{"compound": "wurtzite SiGe (10-10) surface", "space_group": "#186", "system": "10.3 Å thick hydrogen-passivated film", "method": "GLLB-SC", "calculated bandgap energy [eV]": 1.38, "measured": "Si0.5Ge0.5 (alloy, amorphous): optical gap = 1.43 eV (film, hydrogenated a-Si,Ge:H, about 50 at.% Ge, magnetron sputtered, Tauc plot)"}
{"compound": "BiSbSeTe2", "space_group": "R3m", "system": "sheet, 2 layers", "method": "r²SCAN+rVV10", "calculated bandgap energy [eV]": 0.59}
{"compound": "GeBiSbTe4", "space_group": "#160", "system": "2D sheet, 1 monolayer", "method": "hybrid DFT (HSE06)", "calculated bandgap energy [eV]": 0.49, "measured": "bulk GeBiSbTe4 (trigonal, R-3m): band gap = 0.2 eV"}
{"compound": "CsK3Pb2O6", "space_group": "#6", "method": "HSE03", "calculated bandgap energy [eV]": 2.53}
{"compound": "MgCdS2 (11-20) surface", "space_group": "#156", "system": "8.1 Å thick layer", "method": "HSE06@PBE", "calculated bandgap energy [eV]": 3.46}
{"compound": "greenockite (cadmium sulfide)", "system": "(10-10)-oriented surface, 7.2 Å thick layer", "method": "PBE+D3(BJ)", "calculated bandgap energy [eV]": 1.79, "measured": "bulk CdS (P63mc): band gap = 2.53 eV (298 K)"}
{"compound": "MoSeTe", "space_group": "#164", "system": "2D sheet, 2-layer stack", "method": "HSE06@PBE", "calculated bandgap energy [eV]": 1.49}
{"compound": "tin dioxide (0001) surface", "space_group": "#154", "system": "12.5 Å thick layer", "method": "r²SCAN+rVV10", "calculated bandgap energy [eV]": 2.05, "measured": "SnO2 (P42/mnm): band gap = 3.6 eV (n-type)"}
{"compound": "cadmium selenide (11-20) surface", "space_group": "#194", "system": "10.2 Å thick layer", "method": "DFT (r2SCAN)", "calculated bandgap energy [eV]": 1.11, "measured": "bulk CdSe (P63mc): band gap = 1.7 eV (bulk)"}
{"compound": "Si2GeO6", "space_group": "C222", "method": "DFT (PBEsol)", "calculated bandgap energy [eV]": 4.58}
{"compound": "HfZr3O8 (0 1 0) surface", "space_group": "#71", "system": "10.4 Å thick layer", "method": "DFT (r2SCAN)", "calculated bandgap energy [eV]": 3.04}
{"compound": "chalcopyrite ZnSnP2", "space_group": "I-42d", "method": "HSE06@PBE", "calculated bandgap energy [eV]": 1.79, "measured": "band gap = 1.45 eV (chalcopyrite)"}
{"compound": "lithium hydroxide", "space_group": "#129", "system": "2D sheet, 4-layer stack", "method": "r²SCAN+D4", "calculated bandgap energy [eV]": 4.62}
{"compound": "TiSSe", "space_group": "P63mc", "method": "DFT (PBE)", "calculated bandgap energy [eV]": 0.00}
{"compound": "VCoSi (1 1 0) surface", "space_group": "#216", "system": "11.5 Å thick layer", "method": "DFT (r2SCAN)", "remark": "doubtful: so small a gap may close between the k-points", "calculated bandgap energy [eV]": 0.05}
{"compound": "gamma-copper(I) bromide", "space_group": "#216", "method": "DFT (LDA)", "calculated bandgap energy [eV]": 0.94, "measured": "band gap = 3.07 eV (1.6 K)"}
{"compound": "PdAg3", "space_group": "I4/mmm", "system": "(100) surface, 8.2 Å film", "method": "DFT (PBEsol)", "calculated bandgap energy [eV]": 0.00}
{"compound": "In2GaAsSb2 (11-20) surface", "space_group": "#156", "system": "6.6 Å thick layer", "method": "DFT (PBEsol)", "remark": "doubtful: the gap is so narrow that the bands may be crossed or inverted", "calculated bandgap energy [eV]": 0.13}
{"compound": "iridarsenite (iridium diarsenide)", "system": "(0 1 0)-oriented surface, 9.1 Å thick layer", "method": "DFT (r2SCAN)", "calculated bandgap energy [eV]": 0.00, "measured": "bulk IrAs2 (P21/c): optical gap = 1.0 eV (298 K, approximate)"}
{"compound": "CaNi2Si", "space_group": "P63/mmc", "method": "DFT (LDA)", "calculated bandgap energy [eV]": 0.00}
{"compound": "Li4Cl3Br (11-20) surface", "space_group": "#166", "system": "5.6 Å thick layer", "method": "DFT (PBE)", "calculated bandgap energy [eV]": 4.24}
{"compound": "indium monoselenide", "space_group": "#160", "method": "hybrid DFT (HSE06)", "calculated bandgap energy [eV]": 1.06, "measured": "band gap = 1.25 eV (γ, single crystal, 298 K, PL peak energy, exfoliated multilayer flake about 20 nm thick, photoluminescence)"}
{"compound": "cesium tin(IV) iodide (1 1 1) surface", "space_group": "#225", "system": "7.0 Å thick layer", "method": "DFT (PBE)", "calculated bandgap energy [eV]": 0.71}
{"compound": "ferroelectric lithium tantalate", "method": "HSE06@PBE", "calculated bandgap energy [eV]": 5.64, "measured": "band gap = 4.5 eV (UV absorption edge)"}